According to HSE06 hybrid DFT, HfZrMo4 [F-43m] has a formation enthalpy of -0.14 eV/atom.
At the MGGAC level, MoAs2 [C2/m] (+3% uniaxial strain along [001]) shows a D(E) averaged from about 0.2 eV below to about 0.2 eV above E_F of 0.256 states/eV per atom.
At the PET-OMAD-S (machine-learned potential) level, MgCdZn2Te4 [P-42m] shows a formation enthalpy of -0.49 eV/atom.
According to r2SCAN+SOC, HfZrNbN2 [R3m] has an atomic volume of 13.5 A^3/atom.
According to optB88-vdW, CoNiCu [P3m1] has a D(E) averaged from about 0.2 eV below to about 0.2 eV above E_F of 1.112 states/eV per atom, a mean Fermi speed of 2.882 10⁵ m/s, a spin polarization P close to the Fermi level of -68.95 % and a max. atomic spin moment m_s of 1.585 μB.
According to DFT (PBEsol), Pd2InF8 [C2/m] ([010] axis strained uniaxially by -1%) has a D(E) averaged from about 0.4 eV below to about 0.4 eV above E_F of 0.251 states/eV per atom, a strain energy of 0.713 meV per atom and a uniaxial stress (+ tensile, − compressive) of -1.057 GPa.
According to HSE06 hybrid DFT, Ta3Mo3Pt2 [R32] has an atomic volume of 16.2 A^3/atom.
At the r2SCAN meta-GGA level, W2CuRuIr2Rh2 [C222] shows an atomic volume of 14.0 A^3/atom.
According to DFT (PBEsol), Cd2Pb2PSb3 [C2] has a D(E) averaged from about 0.4 eV below to about 0.4 eV above E_F of 0.182 states/eV per atom and a highest Γ-point phonon frequency of the simulation cell of 282.4 cm⁻¹.
According to SOGGA11-X, zinc-blende SiGe [F-43m] (+1% biaxial strain in the (110) plane) has a calculated band-gap energy of 2.67 eV. As measured, Si0.5Ge0.5 (alloy, amorphous) has an optical gap of 1.45 eV (film, hydrogenated a-Si,Ge:H, about 50 at.% Ge, glow discharge, Tauc plot).
According to MACE-MPA-0 (machine-learned potential), Au2SnCuIn2 [C2] has a formation enthalpy of -0.05 eV/atom.
At the SevenNet-0 (machine-learned potential) level, KTaF6 (potassium hexafluorotantalate) [P4_2/mcm] shows a formation enthalpy of -3.25 eV/atom.
According to DFT (PBEsol), CsNa4Cl5 [Immm] (remark: doubtful) has a hole effective mass m_h* harmonically averaged over directions of 0.985 m0.
According to TASK, Cs2SnBr4I2 [I4/mmm] has a calculated band-gap energy of 1.69 eV. Measurements on Cs2SnBr4I2 (alloy, Fm-3m) find an optical gap of 1.63 eV (film, UV-vis-NIR absorption edge).
According to HSE06 hybrid DFT, Li3AgTe [P6_3/m] has an atomic volume of 22.5 A^3/atom.
According to PBEsol0, Mg2BeS3 [Cc] has a calculated E_g^dir of 5.182 eV.